Simulation summary

We ran PBE+D3(BJ) on an isolated sheet of Ta$_2$WS$_6$ [Cm] (thickness 1 layer) and found that its average DOS within approximately ±0.2 eV of the Fermi level is 0.542 states/eV per atom.
We ran PBE+D3(BJ) on an isolated sheet of TaSnSe$_4$ [P2/m] (thickness 1 layer) and found that its E$_f$ is -0.43 eV/atom.
We ran SevenNet-l3i5 (machine-learned potential) on a V$_\text{N}$ (q = 0) center (site 3 of 4) in Ge$_2$SiN$_4$ [Cc] (28-atom host supercell, chemical potentials taken from the elemental phases) and found that its energy of formation is 2.49 eV.
We ran PW91 on 6R-CaSi$_2$ (remark: doubtful: it includes the strain energy of another functional's geometry) and found that its E$_f$ is -0.39 eV/atom. Experiment gives CaSi2 (R-3m) a formation enthalpy of -113.4 kJ/mol (6-layer polytype, powder, 298 K, Knudsen effusion mass spectrometry and microbalance).
We ran r2SCAN+rVV10 on an isolated sheet of GeBi$_2$Te$_4$ [R-3m] (thickness 1 layer) and found that its average nearest-neighbor distance ⟨d$_{NN}$⟩ is 3.024 angstrom, its thickness excluding van der Waals radii is 11.02 angstrom and its unit-cell parameter a is 4.321 angstrom.
We ran HSEsol on an InAl$_2$P$_3$(11-20) slab [P3m1] (4.0-Å-thick slab) and found that its electron affinity χ is 3.52 eV.
We ran DFT-LDA on an ordered Ta$_{0.5}$Nb$_{0.5}$Te$_4$(100) slab [P422] (19.4-Å-thick slab) and found that its vacuum work function is 4.87 eV.
We ran GGA-PBE on a TaNbO$_5$(010) slab [P2$_1$/m] (3.8-Å-thick slab) and found that its ionization energy is 6.74 eV.
When P substituting for C in Zr2AlC MAX phase [P63/mmc] (1 in 8) is calculated with DFT-LDA, the average DOS within approximately ±0.4 eV of the Fermi level is 0.418 states/eV per atom.
When an Ag$_\text{Mg}$ center (next to 10 Mg and 2 Sn) in Mg$_6$SnAs [Amm2] (Ag doping level: 8.33%) is calculated with GGA-PBEsol, the unit-cell parameter a is 5.015 angstrom, the b-axis length is 5.977 angstrom, the c lattice constant is 11.42 angstrom, the doped-site bond distance d$_{avg}$, averaged over the 12 nearest neighbours is 3.078 angstrom and the per-atom volume change ΔV/V$_0$ is -2.777 %.
When a BN(110) slab [F-43m] (3.8-Å-thick slab) is calculated with r2SCAN meta-GGA, the ionization energy is 6.48 eV.
When a Pb$_\text{Li}$ center in RbLiO [P6$_3$/mmc] (substituted fraction x = 1/8) is calculated with SCAN, the highest spin magnetic moment among all atomic sites is 0.426 μB.
We ran EAM (force field) on the (001) surface of Ni3Al4 [C2/m] (13.6 Å film) and found that its surface energy per unit area is 1.64 J/m^2.
We ran r2SCAN meta-GGA on K2PtF6 [P-3m1] (remark: doubtful: it includes the strain energy of another functional's geometry) and found that its E$_f$ is -2.37 eV/atom. When K2PtF6 (P-3m1) is measured, the formation enthalpy is -2055 kJ/mol (at 298 K, by solution calorimetry).
When an In$_\text{Ga}$ (q = 0) center in Li$_3$InGa [R3m] (35-atom host supercell, chemical potentials taken from the elemental phases) is calculated with GGA-PBEsol, the energy of formation is -0.02 eV.
When a V$_\text{Tl}$ (q = 0) center (7-fold site) in Tl$_3$Cl$_2$I [P-6m2] (24-site supercell) is calculated with r2SCAN meta-GGA, the calculated width of the largest electronic gap close to E$_F$ is 2.726 eV and the calculated energy of the lowest unoccupied state relative to the highest occupied state is 0.000 eV.
When a Cs$_\text{Rb}$ center in RbZn$_4$As$_3$ [P4/mmm] (substituted fraction x = 1/4) is calculated with DFT-LDA (remark: doubtful: it includes the strain energy of another functional's geometry), the substitutional energy is -0.12 eV.
We ran GGA-PBE on an ordered Hf$_{0.5}$Ti$_{0.5}$O$_2$(001) slab [P-42$_1$m] (12.3-Å-thick slab) and found that its electron affinity χ is 2.66 eV.
When the (100) surface of SnSi3 [Pmn21] (8.1 Å film, hydrogen-capped) is calculated with r2SCAN meta-GGA, the ionization energy is 4.83 eV.
We ran HSE03 on an isolated sheet of Sc$_6$Se$_3$TeS$_5$ and found that its calculated band gap is 1.81 eV.
We ran r2SCAN meta-GGA on a Se$_\text{i}$ (q = 0) center in WSe$_2$ [P6$_3$/mmc] (-1.2% biaxial (0001) strain, 24-atom supercell, W-rich conditions) (remark: doubtful: it includes the strain energy of another functional's geometry) and found that its energy of formation is 6.28 eV.
When an isolated sheet of 2H-CdI$_2$ (2 layers thick) is calculated with PBE+D3(BJ), the average nearest-neighbor distance ⟨d$_{NN}$⟩ is 3.002 angstrom, the thickness excluding van der Waals radii is 10.33 angstrom and the average interlayer spacing is 6.854 angstrom.
We ran GGA-PBE on a V$_\text{Cu}$ (q = 0) center in orthorhombic La$_2$CuO$_4$ (28-site supercell) (remark: doubtful) and found that its average DOS within approximately ±0.4 eV of the Fermi level is 0.170 states/eV per atom.
When the (110) surface of MoCrB2 [I41md] (5.4 Å film) is calculated with SevenNet-0 (machine-learned potential), the surface energy per unit area is 2.63 J/m^2.